DFT-PBEsol gives NbRuSi [#187] ((10-10) biaxial strain, ε∥ = +3%, ε⊥ = 0) (remark: without LO-TO splitting) a highest-frequency Γ mode without LO–TO splitting of 347 1/cm. DFT-PBEsol predicts that Ga3AlP4 [#25] has a theoretical VBM–CBM gap of 1.5 eV. r2SCAN+rVV10 predicts that Sc3Pd2Pt [#123] has an enthalpy of formation of -1.1 eV/atom. DFT-HSE06 predicts that SrCa3Au4As4 [#12] has a theoretical VBM–CBM gap of 0.0 eV. DFT (LDA) predicts that K3H2Br [#164] has a GH of 10.54 GPa, a polycrystalline Young's modulus (Hill) of 26.21 GPa, a C11 of 29.33 GPa, a C12 of 10.65 GPa and a C13 of 11.42 GPa. PET-OMat-S (machine-learned potential) gives Ti3FeAl4 [P4/mmm] a GH of 71.70 GPa, a polycrystalline Young's modulus (Hill) of 178.5 GPa, a C11 of 191.6 GPa, a C12 of 72.58 GPa, a C13 of 90.35 GPa and a C33 of 161.2 GPa. DFT-r2SCAN predicts that GaAl2As3 [#119] (under biaxial strain of -1.2% in the (110) plane) has an E_strained − E_unstrained of 2.608 meV/atom and a mean biaxial stress (tension positive) of -1.518 GPa. PET-OMat-S+D3(BJ) (machine-learned potential) gives NaLi2H3I2ClBr3 [#1] an enthalpy of formation of -1.0 eV/atom. DFT-PBEsol gives CsAgO2 [#15] (remark: doubtful) a CBM effective mass of 2.18 mₑ. DFT-r2SCAN predicts that NiPtAu2 [#10] has a mass density of 17.37 g/cc, a ⟨dNN⟩ of 2.780 Å, an average distance from Pt to its 12 nearest neighbors of 2.798 Å and an average distance from Ni to its 12 nearest neighbors of 2.798 Å. DD-r2SCANH predicts that Zn4AsPN6 [Cm] has a theoretical minimum direct band gap of 4.529 eV. LAK predicts that MgPb2S2Se [Immm] has an orientationally averaged effective hole mass (harmonic average) of 0.291 mₑ. DFT-PBEsol predicts that TiRh5 [#65] has an atomic volume of 14 Å3/atom. SCAN predicts that LaPd4Zn [#65] ((100) biaxial strain, ε∥ = -4.5%, ε⊥ = 0) has a DOS within ~0.2 eV of EF of 0.330 states/eV per atom. PET-OMAD-S (machine-learned potential) predicts that ZnTl2Se4 [#111] has an enthalpy of formation of -0.3 eV/atom. DFT-PBEsol predicts that FeRuAl4 [#65] (remark: doubtful: it relaxed to a cell whose proportions differ from the given one's by over 8%) has an atomic volume of 13 Å3/atom. MACE-MPA-0 (machine-learned potential) predicts that TiMoVCrC2 [P4mm] has a GH of 146.6 GPa, a polycrystalline Young's modulus (Hill) of 370.5 GPa, a C11 of 480.3 GPa, a C12 of 234.9 GPa, a C13 of 131.3 GPa and a C33 of 423.9 GPa. DFT (LDA) gives AgICl6 [#225] (remark: without LO-TO splitting) a highest-frequency Γ mode without LO–TO splitting of 277 1/cm. DFT-PBEsol gives BiO2 [#15] a theoretical VBM–CBM gap of 1.2 eV. When BiO2 (C2/c) is measured, the optical gap is 2.0 eV (at an unstated temperature). DFT-PBEsol predicts that NaLa2TaS2O4 [#1] has a CBM effective mass of 1.32 mₑ. DFT-HSE06 gives WNi3In2 [#123] a theoretical VBM–CBM gap of 0.0 eV. DFT-r2SCAN predicts that KAg2CuO2 [#139] (in the unit cell of KNa2CuO2) has a DOS within ~0.2 eV of EF of 0.083 states/eV per atom. HSE06+D3 predicts that CdAt2 [#137] (remark: without LO-TO splitting) has a highest-frequency Γ mode without LO–TO splitting of 155 1/cm. DFT-HSE06 predicts that CeCuSeTe [#166] has a maximum spin magnetic moment on a single atom of 0.980 μB. PET-OMat-S (machine-learned potential) predicts that Si10GeC [#8] has an enthalpy of formation of 0.1 eV/atom. DFT-r2SCAN gives CaAuP [Cmcm] a maximum phonon frequency at Γ (simulation cell) of 326.3 1/cm. PET-OMat-S (machine-learned potential) gives HfAl2Mn3 [#123] (remark: doubtful: it relaxed to a cell whose proportions differ from the given one's by over 8%) a lowest zone-center optical phonon frequency (negative if imaginary) of 112.5 1/cm. DFT-PBEsol gives Ta5Rh [#123] an atomic volume of 17 Å3/atom. DFT-HSE06 predicts that MgHfPtZn [#216] has a theoretical VBM–CBM gap of 0.0 eV. DFT (LDA) gives GeS2 [#122] ((001) biaxial strain, ε∥ = +3%, ε⊥ = 0) (remark: doubtful: it relaxed to a cell whose proportions differ from the given one's by over 8%) an E_strained − E_unstrained of 5.853 meV/atom and a mean biaxial stress (tension positive) of 1.336 GPa. PET-OMat-S (machine-learned potential) predicts that SrAg2P [#119] has a GH of 18.40 GPa, a polycrystalline Young's modulus (Hill) of 49.47 GPa, a C11 of 99.91 GPa, a C12 of 33.02 GPa, a C13 of 27.53 GPa and a C33 of 101.4 GPa. MACE-MPA-0 (machine-learned potential) gives AuGeP2 [I-42d] a lowest zone-center optical phonon frequency (negative if imaginary) of 47.90 1/cm.